Calculated properties

tetragonal Pd5GeP (#123) was studied in r2SCAN, where its density of states within about 0.2 eV of the Fermi level equals 0.432 states/eV per atom, its shear modulus (Hill average) equals 48.80 GPa, its Young's modulus (Hill average) equals 134.1 GPa, its elastic constant C11 equals 233.0 GPa, its elastic constant C12 equals 177.6 GPa and its elastic constant C13 equals 132.6 GPa.
ScInSi2 (P-3m1) (on the lattice of ScAlSi2) was studied in r2SCAN+SOC, where its density of states within about 0.2 eV of the Fermi level equals 0.238 states/eV per atom.
Within r2SCAN, hexagonal Zr3In (#194) is found to have a density of states within about 0.2 eV of the Fermi level of 0.880 states/eV per atom.
Within PBEsol, rhombohedral Mn2S3 (#167) is found to have a density of states within about 0.2 eV of the Fermi level of 0.552 states/eV per atom and a largest spin moment on one atom of 2.124 μB.
Within r2SCAN, tetragonal Cd3NbAu4 (#123) is found to have a density of states within about 0.2 eV of the Fermi level of 0.396 states/eV per atom, a shear modulus (Hill average) of 28.90 GPa, a Young's modulus (Hill average) of 80.37 GPa, an elastic constant C11 of 149.0 GPa, an elastic constant C12 of 106.1 GPa and an elastic constant C13 of 111.5 GPa.
AuCu7 (Fm-3m) was studied in PBEsol, where its density of states within about 0.2 eV of the Fermi level equals 0.304 states/eV per atom, its shear modulus (Hill average) equals 58.22 GPa, its Young's modulus (Hill average) equals 156.5 GPa, its elastic constant C11 equals 209.9 GPa, its elastic constant C12 equals 146.5 GPa and its elastic constant C44 equals 87.37 GPa.
tetragonal AgAu2InSb2 (#115) was studied in HSE06, where its density of states within about 0.2 eV of the Fermi level equals 0.248 states/eV per atom.
Within HSE06, rhombohedral Ca2Pd3Ga (#166) is found to have a density of states within about 0.2 eV of the Fermi level of 0.348 states/eV per atom, a shear modulus (Hill average) of 35.33 GPa, a Young's modulus (Hill average) of 93.37 GPa, an elastic constant C11 of 145.8 GPa, an elastic constant C12 of 49.93 GPa and an elastic constant C13 of 56.54 GPa.
Nb2GaAl3 (R-3m) was studied in r2SCAN (remark: doubtful), where its density of states within about 0.2 eV of the Fermi level equals 0.568 states/eV per atom.
Within WC, rhombohedral In3Te2 (#166) (at 3 GPa) is found to have a density of states within about 0.2 eV of the Fermi level of 0.328 states/eV per atom.
Within SOGGA, tetragonal Cu4Zn5 (#139) (+2% biaxial strain in the (001) plane, other dimensions held) is found to have a density of states within about 0.2 eV of the Fermi level of 0.227 states/eV per atom.
Within LAK, tetragonal LuYIn6 (#123) (remark: doubtful) is found to have a density of states within about 0.2 eV of the Fermi level of 0.398 states/eV per atom.
tetragonal Pd5PbP (#123) was studied in WC, where its density of states within about 0.2 eV of the Fermi level equals 0.405 states/eV per atom.
IrPtNi3Al5 (P4mm) (+2.4% biaxial strain in the (001) plane) was studied in LDA, where its density of states within about 0.2 eV of the Fermi level equals 0.357 states/eV per atom.
Within HSE12s, cubic Be5Fe (#216) (+3% uniaxial strain along [001]) is found to have a density of states within about 0.2 eV of the Fermi level of 0.160 states/eV per atom, a spin polarisation near the Fermi level of -48.17 % and a largest spin moment on one atom of 2.750 μB.
Within MS-B86bl, NbSnS4 (P2/m) is found to have a density of states within about 0.2 eV of the Fermi level of 0.454 states/eV per atom.
Within r2SCAN, rhombohedral Cr3Fe3Ge2 (#155) (on the lattice of Cr3Mo3Ge2) is found to have a density of states within about 0.2 eV of the Fermi level of 0.737 states/eV per atom, a spin polarisation near the Fermi level of -27.03 % and a largest spin moment on one atom of 2.646 μB.
hexagonal V2GaC (#194) (-1% biaxial strain in the (0001) plane) was studied in HSE06, where its density of states within about 0.2 eV of the Fermi level equals 0.416 states/eV per atom, its energy relative to the unstrained cell equals 2.988 meV/atom and its mean in-plane stress, positive in tension equals -3.891 GPa.
tetragonal YCoIn5 (#123) (+0.8% uniaxial strain along [001]) was studied in PBEsol, where its density of states within about 0.2 eV of the Fermi level equals 0.343 states/eV per atom, its energy relative to the unstrained cell equals 0.465 meV/atom and its uniaxial stress, positive in tension equals 0.863 GPa.
Within MS0, tetragonal Hf2Ir2Co2InPb (#115) is found to have a density of states within about 0.2 eV of the Fermi level of 0.250 states/eV per atom, a spin polarisation near the Fermi level of 94.05 % and a largest spin moment on one atom of 1.584 μB.
Within LDA, tetragonal Zr3B2 (#127) is found to have a density of states within about 0.2 eV of the Fermi level of 1.034 states/eV per atom.
Zr4SiN5 (R-3m) was studied in WC (remark: doubtful), where its density of states within about 0.2 eV of the Fermi level equals 0.369 states/eV per atom.
monoclinic Lu2Mo2C3 (#12) (+0.75% biaxial strain in the (001) plane) was studied in PBEsol, where its density of states within about 0.2 eV of the Fermi level equals 0.304 states/eV per atom, its energy relative to the unstrained cell equals 1.734 meV/atom and its mean in-plane stress, positive in tension equals 2.756 GPa.
Within BEEF-vdW, hcp Al (P63/mmc) is found to have a density of states within about 0.2 eV of the Fermi level of 0.425 states/eV per atom and a mean Fermi velocity of 14.54 10⁵ m/s.
B20 MnSi (P213) (at 5 GPa) was studied in r2SCAN, where its density of states within about 0.2 eV of the Fermi level equals 0.313 states/eV per atom, its spin polarisation near the Fermi level equals -27.79 % and its largest spin moment on one atom equals 2.205 μB. Experimentally, MnSi (P213) at ambient pressure has an ordered moment of 0.4 μB (for Mn, roughly, in the limit of 0 K).
Within HSE06, MgRuAl (Amm2) (on the lattice of MgRuGa) is found to have a density of states within about 0.2 eV of the Fermi level of 0.273 states/eV per atom.
tetragonal VGe2 (#139) was studied in r2SCAN+D3(BJ), where its density of states within about 0.2 eV of the Fermi level equals 0.398 states/eV per atom and its mean Fermi velocity equals 5.242 10⁵ m/s.
TiAgAl3 (P3m1) was studied in OFR2, where its density of states within about 0.2 eV of the Fermi level equals 0.617 states/eV per atom.
orthorhombic HgSn3TeSe3 (#38) was studied in MS-PBEl, where its density of states within about 0.2 eV of the Fermi level equals 0.276 states/eV per atom.
hexagonal SrGa2 (#191) was studied in LDA, where its density of states within about 0.2 eV of the Fermi level equals 0.451 states/eV per atom and its mean Fermi velocity equals 5.449 10⁵ m/s.
Within SOGGA, hexagonal Y3FeMg5 (#189) (on the lattice of Y3FeIn5) is found to have a density of states within about 0.2 eV of the Fermi level of 1.224 states/eV per atom, a spin polarisation near the Fermi level of -17.19 % and a largest spin moment on one atom of 2.181 μB.
Within MGGAC, tetragonal ErZrBi (#129) (at 6 GPa) (remark: doubtful) is found to have a density of states within about 0.2 eV of the Fermi level of 2.151 states/eV per atom.